According to r²SCAN, against HSE06's band edges, interstitial F in MgSiN2 (space group R-3m) has a position of the defect's donor level below E_CBM of 3.67 eV, an acceptor charge transition level referenced to the VBM of 2.75 eV and a depth of the defect's deepest level from the nearer band edge of 2.75 eV. According to r²SCAN, Fe5Si (space group P-3m1) has a density of 7.42 g cm⁻³, an energy above the convex hull of competing phases of 1 meV/atom, an E_coh of 4.82 eV atom⁻¹ and a density of states at the Fermi energy of 0.64 per eV per atom. At the r²SCAN level, tetragonal CdCN2 (space group No. 122) shows a calculated E_g of 2.81 eV. At the r²SCAN+rVV10 level, hexagonal CsCdCl3 shows a calculated lowest direct bandgap of 3.28 eV. Experimentally, CsCdCl3 (P63/mmc) has an optical gap of 4.75 eV (optical absorption). At the r²SCAN+U, quasi-harmonic to first order level, monoclinic Ti2VO5 (space group No. 15) shows an average linear thermal expansion coefficient at 300 K (r2SCAN+U) of 5.4 ppm/K, an average linear CTE (300–1000 K, r2SCAN+U) of 6.7 ppm/K, a r2SCAN+U Grüneisen parameter γ at 300 K of 1.01 and an isochoric thermal pressure coefficient γ_V at 300 K from r2SCAN with a Hubbard U correction of 2.94 MPa/K. According to r²SCAN+rVV10, a (1 1 1) slab of tetragonal SrPb2Bi (space group No. 123) has a vacuum work function of 3.42 eV. At the r²SCAN+rVV10 level, monoclinic IrSiS (space group No. 14) shows a shear modulus μ of 119 GPa and an E-modulus of 294 GPa. At the r²SCAN level, orthorhombic ordered Hg0.5Cd0.5SiAs2 (space group No. 17) shows a density of 5.79 g cm⁻³, an energy above the convex hull of competing phases of 19 meV/atom and an E_coh of 2.91 eV atom⁻¹. According to r²SCAN+U (on a learned potential's structures, which DFT didn't relax again where its forces were small, with any size correction from that potential's own relaxations), majindeite (Mg2Mo3O8) (ion: O, by: vacancy, directions: 1) (remark: here with no correction for the supercell's size) has a V_O hopping barrier E_mig for the easiest percolating pathway of 1.42 eV. According to r²SCAN, orthorhombic TiV2CrTc2 (space group No. 65) has a density of 7.97 g cm⁻³, an energy above the convex hull of competing phases of 99 meV/atom, an E_coh of 5.31 eV atom⁻¹ and a density of states at the Fermi energy of 0.63 per eV per atom. According to r²SCAN, a (0 0 1) slab of tetragonal CaScAl (space group No. 139) has an E_surf of 0.45 J/m^2. According to r²SCAN, hexagonal TlTa8W6Si14N35 (space group No. 174) has a net magnetic moment μ of 0.00 μB per atom. According to r²SCAN, L21 Pd2MnSb (remark: with spin-orbit coupling) has an energy above the convex hull of competing phases of 44 meV/atom. According to the study of a defect (r²SCAN, against HSE06's band edges, with one trapped carrier's self-interaction removed), lithium substituting for beryllium in orthorhombic MgBe2Te3 (space group No. 36) has a defect formation energy at mid-gap under the most favorable growth conditions of -0.24 eV. At the r²SCAN level, hexagonal InTi4N3 (space group No. 194) shows an atomic volume of 11.8 A^3/atom. According to r²SCAN+rVV10, hexagonal Sc5Bi3 (space group No. 193) (remark: the magnetic order is undecided) has a site magnetic moment (max.) of 0.40 μ_B, a μ_0M_s of 0.09 T, a Fermi-level spin polarization magnitude of 1 % and an E(lowest non-FM order) − E(FM) of 3 meV per magnetic atom. At the r²SCAN+rVV10 level, monoclinic Zn7GeF16 (space group No. 6) shows an atomic volume of 11.8 A^3/atom. At the r²SCAN level, trigonal Mo2ReIr2B3 (space group No. 156) shows an E_form of -0.09 eV atom⁻¹. According to r²SCAN, rhombohedral Li6YSb3 (space group No. 166) has a calculated E_g of 0.33 eV. According to r²SCAN, orthorhombic ZnMnO2 (space group No. 33) has a site magnetic moment (max.) of 3.93 μ_B, a μ_0M_s of 0.00 T and an E(lowest non-FM order) − E(FM) of -121 meV per magnetic atom. At the HSE level, hexagonal SnH6C2P2O6 (space group No. 173) shows a calculated lowest direct bandgap of 6.66 eV. According to r²SCAN, trigonal Mg9W12(OH)2S24Br16 (space group No. 143) has an atomic volume of 22.5 A^3/atom. According to r²SCAN, KNaBa7Al12O24Te (space group R3m) has a net magnetic moment μ of 0.00 μB per atom. According to r²SCAN, Ti6Hg7N3 (space group R-3m) has an atomic volume of 16.8 A^3/atom.